Simulation summary

Q: What does r²SCAN give for CLu3P (space group Cmcm, orthorhombic) (on the lattice of Sc3CP)?
A: The elastic Debye temperature is 345.8 K.

Q: What does MACE-MPA-0 (machine-learned potential) give for VCr4Mo2 (space group R-3m)?
A: The formation energy is 0.01 eV per atom.

Q: What does optB88-vdW give for CuLa2N3 (space group Immm, orthorhombic)?
A: The magnetic moment is 0.00 μB per atom.

Task: estimate the GGA-PBEsol result for EuCu2Si2 (space group I4/mmm) (at 16 GPa).
Answer: density of states within about 0.2 eV of the Fermi level 1.154 states/eV per atom, spin polarisation near the Fermi level 75.79 % and largest spin moment on one atom 6.340 μB

Q: What does GGA-PBEsol give for MoCr5AlGa (space group Pmm2) (+2.4% biaxial strain in the (001) plane, other dimensions held)?
A: The density of states within about 0.2 eV of the Fermi level is 0.702 states/eV per atom, the energy relative to the unstrained cell is 22.62 meV/atom and the mean in-plane stress, positive in tension is 11.78 GPa.

Task: estimate the PET-MAD-S 1.6 (machine-learned potential) result for BrCl3Fr3Rb (space group Amm2, orthorhombic).
Answer: shear modulus (Hill average) 3.18 GPa, Young's modulus (Hill average) 8.70 GPa, Poisson's ratio (Hill average) 0.369, longitudinal speed of sound in a polycrystal 1.870 km/s, transverse speed of sound in a polycrystal 0.852 km/s and elastic Debye temperature 80.61 K

Task: estimate the r²SCAN result for Rh8Li3ZnGe4 (space group I4/mmm).
Answer: formation energy -0.49 eV per atom

Q: What does mBEEF give for AgTi2 (space group I4/mmm, tetragonal) (-2.25% uniaxial strain along [001])?
A: The density of states within about 0.2 eV of the Fermi level is 0.450 states/eV per atom and the mean Fermi velocity is 4.248 10⁵ m/s.

Q: What does HSE06 give for ordered SnHgSe0.5Te1.5 (space group Cmmm, orthorhombic)?
A: The calculated band gap is 0.00 eV.

Q: What does LDA give for ZrTaV4 (space group Cm)?
A: The density of states within about 0.4 eV of the Fermi level is 1.501 states/eV per atom.

Q: What does GGA-PBEsol give for Pb2VO4 (space group I4/mmm)?
A: The formation energy is -1.68 eV per atom.

Q: What does r²SCAN give for O6SbSr2Ta (space group R-3, rhombohedral) (at 6 GPa)?
A: The lattice constant a is 5.887 Å, the lattice constant c is 13.80 Å, the density is 6.902 g/cm³, the mean distance to the nearest neighbour is 2.104 Å and the shortest distance from Ta to another atom is 1.983 Å.

Q: What does HSE06 give for ordered Sc0.25Al0.75N (space group Amm2, orthorhombic) (Amm2 order)?
A: The volume is 11.4 Å³ per atom.

Task: estimate the PET-OMat-S (machine-learned potential) result for ordered Hf0.5Zr0.5NiAuAl (space group P3m1, trigonal).
Answer: formation energy -0.60 eV per atom

As measured, unstrained CdO (Fm-3m) has a volume of 12.95 Å³/atom (diffraction).
Q: What does LDA give for B1 CdO (+0.75% uniaxial strain along [001])?
A: The volume is 12.6 Å³ per atom.

Task: estimate the vdW-DF2 result for Sb4Sc2Zn (space group P-4m2, tetragonal) (-1.6% biaxial strain in the (001) plane).
Answer: mean in-plane stress, positive in tension -1.504 GPa

Q: What does GGA-PBEsol give for CN3Nb3Ti (space group R3m, rhombohedral)?
A: The density of states within about 0.2 eV of the Fermi level is 0.391 states/eV per atom.

Task: estimate the GGA-PBEsol result for TaCoIrNi (space group Pmmm).
Answer: volume 12.8 Å³ per atom

Task: estimate the GLLB-SC result for InGa3Al4N8 (space group P3m1).
Answer: hole mass (harmonic mean over directions) 0.949 m_e

Q: What does GGA-PBEsol give for tetragonal O2Zr (+1.5% shear strain between [001] and [110])?
A: The electron effective mass is 0.76 electron masses.

Task: estimate the mBEEF result for Ga2Hf6Pd (space group P-62m, hexagonal).
Answer: formation energy -0.45 eV per atom

Q: What does r²SCAN give for Ba3O9Sc4 (space group R-3, rhombohedral) (remark: doubtful)?
A: The electron effective mass is 2.08 electron masses.

Q: What does PET-OMAD-S (machine-learned potential) give for Ga6N2P3As (space group P3m1)?
A: The formation energy is -0.24 eV per atom.

Task: estimate the rSCAN result for AsO8Sc2V (space group Amm2, orthorhombic).
Answer: calculated smallest direct gap 3.674 eV

Q: What does GGA-PBEsol give for Mo2S3 (space group P21/m, monoclinic) (+1.5% uniaxial strain along [010])?
A: The density of states within about 0.2 eV of the Fermi level is 0.431 states/eV per atom, the energy relative to the unstrained cell is 2.305 meV/atom and the uniaxial stress, positive in tension is 3.182 GPa.

Q: What does LDA give for CoCu2 (space group P-3m1)?
A: The density of states within about 0.2 eV of the Fermi level is 0.826 states/eV per atom, the mean Fermi velocity is 3.704 10⁵ m/s, the spin polarisation near the Fermi level is -53.37 %, the largest spin moment on one atom is 1.417 μB, the magnetocrystalline anisotropy (positive for an easy axis) is 0.015 meV/atom and the magnetocrystalline anisotropy per volume (positive for an easy axis) is 0.212 MJ/m³.

Task: estimate the LDA result for Al2Ge2H12N2 (space group P21/c, monoclinic).
Answer: electron effective mass 0.82 electron masses

In experiments on ClOY (P4/nmm), the volume is 16.75 Å³/atom (diffraction).
Q: What does PET-OMAD-S+D3(BJ) (machine-learned potential) give for ClOY (space group R-3m, rhombohedral)?
A: The volume is 18.2 Å³ per atom.

Task: estimate the HSE06 result for MoOBr4 (space group I4).
Answer: calculated band gap 1.23 eV

Q: What does rMS-RPBEl give for Ag3Al4Mg2Pd (space group P1, triclinic) (+2.4% uniaxial strain along [100], other dimensions held)?
A: The density of states within about 0.2 eV of the Fermi level is 0.290 states/eV per atom.

Task: estimate the r2SCAN+D3(BJ) result for AlAsSSi (space group P3m1, trigonal) (+0.5% biaxial strain in the (0001) plane).
Answer: calculated smallest direct gap 2.290 eV

Q: What does r²SCAN give for Si (space group Pm-3m) (started as Pm-3m)?
A: The density of states within about 0.4 eV of the Fermi level is 0.406 states/eV per atom.